crystal & symmetry & case & theory & mean atomic volume [Å³/atom] & experimental value \\
\hline
natrite (sodium carbonate) & - & (001)-plane biaxial strain: +1.2% & LDA & 10.7 & unstrained Na2CO3 (C2/m): volume 11.52 Å³/atom (diffraction) \\
Au2 Br1 Cl1 & I4$_{1}$md, No. 109 & - & SevenNet-0+D3(BJ) (machine-learned potential) & 26.7 & - \\